{"formula": "PbSi3CGe3", "sg": "Pmm2, #25", "xc": "PBEsol", "ρ [g/cc]": 5.544, "mean nearest-neighbour distance [Å]": 2.222, "lattice parameter a [Å]": 3.615, "unit-cell parameter b [Å]": 7.997, "lattice parameter c [Å]": 5.401, "average of the 4 shortest interatomic distances from the Pb site [Å]": 2.713}
{"formula": "α-GeSe", "sg": "Pnma", "xc": "rev-vdW-DF2", "ρ [g/cc]": 5.372, "mean nearest-neighbour distance [Å]": 2.584, "lattice parameter a [Å]": 11.01, "unit-cell parameter b [Å]": 3.890, "lattice parameter c [Å]": 4.376, "shortest Ge nearest-neighbor distance [Å]": 2.584, "measured": "density = 5.52 g/cm³ (orthorhombic), a = 10.833, b = 3.836, c = 4.395 Å (orthorhombic alpha-GeSe, single crystal, 250.7 K, Pnma setting, single-crystal XRD, on the paper's own axes)"}
{"formula": "MgCu3O4", "sg": "Pm, #6", "xc": "PBEsol", "ρ [g/cc]": 5.205, "mean nearest-neighbour distance [Å]": 1.913, "lattice parameter a [Å]": 5.103, "unit-cell parameter b [Å]": 3.259, "lattice parameter c [Å]": 5.375, "β (conventional cell) [deg]": 95.42}
{"formula": "SrScIr4", "sg": "F-43m, #216", "case": "under biaxial strain of +1.5% in the (001) plane", "xc": "PBEsol", "ρ [g/cc]": 14.11, "mean nearest-neighbour distance [Å]": 2.763, "shortest Sr–X distance (X in the first shell) [Å]": 3.111, "longest center-to-vertex distance in the Sr coordination polyhedron [Å]": 3.254, "strain perpendicular to the (001) plane [%]": -1.981}
{"formula": "PbSSe4", "sg": "Pmn21, #31", "xc": "rev-vdW-DF2", "ρ [g/cc]": 5.869, "mean nearest-neighbour distance [Å]": 2.401, "lattice parameter a [Å]": 6.970, "unit-cell parameter b [Å]": 6.107, "lattice parameter c [Å]": 7.380, "average of the 5 shortest interatomic distances from the Pb site [Å]": 3.150}
{"formula": "V6Zn2CSe", "sg": "P4/mmm, #123", "xc": "PBEsol", "ρ [g/cc]": 5.931, "mean nearest-neighbour distance [Å]": 2.189, "lattice parameter a [Å]": 4.236, "lattice parameter c [Å]": 8.230, "average distance from the V site to the atoms in its nearest-neighbour shell [Å]": 2.060}
{"formula": "AgCuAl2", "sg": "P4/mmm, #123", "xc": "PBE", "ρ [g/cc]": 6.118, "mean nearest-neighbour distance [Å]": 2.674, "lattice parameter a [Å]": 2.863, "lattice parameter c [Å]": 7.464, "average of the 8 shortest interatomic distances from the Ag site [Å]": 2.884}
{"formula": "CoFe", "sg": "Cmmm, #65", "xc": "PBEsol", "ρ [g/cc]": 8.704, "mean nearest-neighbour distance [Å]": 2.413, "lattice parameter a [Å]": 2.783, "unit-cell parameter b [Å]": 3.991, "lattice parameter c [Å]": 3.943, "shortest Co nearest-neighbor distance [Å]": 2.413, "measured": "CoFe (phase not stated): density = 8.3 g/cm³ (Permendur, nominal 50% Co)"}
{"formula": "cubic zirconium dioxide", "sg": "Fm-3m, #225", "xc": "PBE", "ρ [g/cc]": 6.104, "mean nearest-neighbour distance [Å]": 2.216, "lattice parameter a [Å]": 5.118, "shortest Zr nearest-neighbor distance [Å]": 2.216, "measured": "density = 5.9 g/cm³ (cubic, stabilised with CaO), a = 5.08 Å (fluorite)"}
{"formula": "cubic perovskite CsHgF3", "sg": "Pm-3m, #221", "case": "under biaxial strain of +1.2% in the (001) plane", "xc": "PBEsol", "ρ [g/cc]": 6.656, "mean nearest-neighbour distance [Å]": 2.483, "shortest Cs–X distance (X in the first shell) [Å]": 3.242, "longest center-to-vertex distance in the Cs coordination polyhedron [Å]": 3.277, "strain perpendicular to the (001) plane [%]": -0.928}
{"formula": "Sn7ZnS8", "sg": "Cm", "xc": "rev-vdW-DF2", "ρ [g/cc]": 4.915, "mean nearest-neighbour distance [Å]": 2.561, "lattice parameter a [Å]": 5.842, "unit-cell parameter b [Å]": 5.716, "lattice parameter c [Å]": 23.38, "β (conventional cell) [deg]": 93.86}
{"formula": "antifluorite rubidium selenide", "sg": "Fm-3m, #225", "case": "under biaxial strain of +1.6% in the (110) plane", "xc": "PBE", "ρ [g/cc]": 3.043, "mean nearest-neighbour distance [Å]": 3.515, "shortest Rb–X distance (X in the first shell) [Å]": 3.515, "longest center-to-vertex distance in the Rb coordination polyhedron [Å]": 3.562, "strain perpendicular to the (110) plane [%]": -1.326, "measured": "unstrained Rb2Se (cubic, Fm-3m): density = 3.22 g/cm³ (298 K)"}
{"formula": "defect chalcopyrite zinc gallium selenide", "sg": "I-4, #82", "xc": "r²SCAN", "ρ [g/cc]": 5.107, "mean nearest-neighbour distance [Å]": 2.428, "lattice parameter a [Å]": 5.566, "lattice parameter c [Å]": 10.93, "average of the 4 shortest interatomic distances from the Zn site [Å]": 2.466, "measured": "density = 5.21 g/cm³ (defect chalcopyrite, structure type marked uncertain), a = 5.496, c = 10.99 Å (defect chalcopyrite, 298 K, structure assignment uncertain)"}
{"formula": "Ba2FeSnO6", "sg": "P4/mmm, #123", "xc": "PBEsol", "ρ [g/cc]": 6.902, "mean nearest-neighbour distance [Å]": 2.127, "lattice parameter a [Å]": 4.054, "lattice parameter c [Å]": 7.979, "average of the 12 shortest interatomic distances from the Ba site [Å]": 2.852}
{"formula": "HfNi3", "sg": "P63/mmc", "xc": "r²SCAN", "ρ [g/cc]": 11.71, "mean nearest-neighbour distance [Å]": 2.534, "lattice parameter a [Å]": 5.233, "lattice parameter c [Å]": 8.483, "average of the 12 shortest interatomic distances from the Ni site [Å]": 2.606}
{"formula": "Sb", "sg": "Pm-3m", "case": "started as Pm-3m", "xc": "PBE+D3(BJ)", "ρ [g/cc]": 7.053, "mean nearest-neighbour distance [Å]": 3.060, "lattice parameter a [Å]": 3.060, "shortest Sb nearest-neighbor distance [Å]": 3.060, "measured": "a = 3.16 Å (diffraction); Sb (R-3m): density = 6.69 g/cm³ (300 K)"}
{"formula": "AgSe3", "sg": "Im-3m, #229", "xc": "PBE", "ρ [g/cc]": 6.614, "mean nearest-neighbour distance [Å]": 2.787, "lattice parameter a [Å]": 5.573, "average of the 6 shortest interatomic distances from the Se site [Å]": 2.787}
{"formula": "GaYN2", "sg": "P-6m2, #187", "xc": "PBEsol", "ρ [g/cc]": 5.428, "mean nearest-neighbour distance [Å]": 2.167, "lattice parameter a [Å]": 3.754, "lattice parameter c [Å]": 4.678, "average of the 3 shortest interatomic distances from the Y site [Å]": 2.167}
{"formula": "GePbCSn", "sg": "Pmm2", "xc": "r²SCAN", "ρ [g/cc]": 7.268, "mean nearest-neighbour distance [Å]": 2.381, "lattice parameter a [Å]": 3.805, "unit-cell parameter b [Å]": 4.149, "lattice parameter c [Å]": 5.942, "average of the 2 shortest interatomic distances from the Pb site [Å]": 2.414}
{"formula": "PbVO2Se", "sg": "P4/mmm, #123", "xc": "PBEsol", "ρ [g/cc]": 7.954, "mean nearest-neighbour distance [Å]": 2.230, "lattice parameter a [Å]": 3.909, "lattice parameter c [Å]": 5.044, "average of the 4 shortest interatomic distances from the V site [Å]": 1.954}
{"formula": "HfTiC2", "sg": "Cmmm", "xc": "PBE", "ρ [g/cc]": 8.548, "mean nearest-neighbour distance [Å]": 2.185, "lattice parameter a [Å]": 3.242, "unit-cell parameter b [Å]": 4.999, "lattice parameter c [Å]": 6.002, "average of the 12 shortest interatomic distances from the C site [Å]": 2.692}
{"formula": "GdRu2", "sg": "Fd-3m, #227", "case": "under biaxial strain of -2.4% in the (001) plane", "xc": "LDA", "ρ [g/cc]": 11.79, "mean nearest-neighbour distance [Å]": 2.712, "shortest Gd–X distance (X in the first shell) [Å]": 3.019, "longest center-to-vertex distance in the Gd coordination polyhedron [Å]": 3.207, "strain perpendicular to the (001) plane [%]": 4.278}
{"formula": "FeB-type zirconium monosilicide", "xc": "PBE", "ρ [g/cc]": 5.580, "mean nearest-neighbour distance [Å]": 2.610, "lattice parameter a [Å]": 7.016, "unit-cell parameter b [Å]": 3.804, "lattice parameter c [Å]": 5.321, "average of the 7 shortest interatomic distances from the Zr site [Å]": 2.793, "measured": "density = 5.56 g/cm³ (B27 orthorhombic), a = 6.993, b = 3.784, c = 5.3 Å (powder, Debye-Scherrer XRD, on the paper's own axes)"}
{"formula": "Ge5C", "sg": "Imm2, #44", "xc": "PBE", "ρ [g/cc]": 5.332, "mean nearest-neighbour distance [Å]": 2.187, "lattice parameter a [Å]": 3.787, "unit-cell parameter b [Å]": 11.41, "lattice parameter c [Å]": 5.405, "average of the 4 shortest interatomic distances from the C site [Å]": 2.098}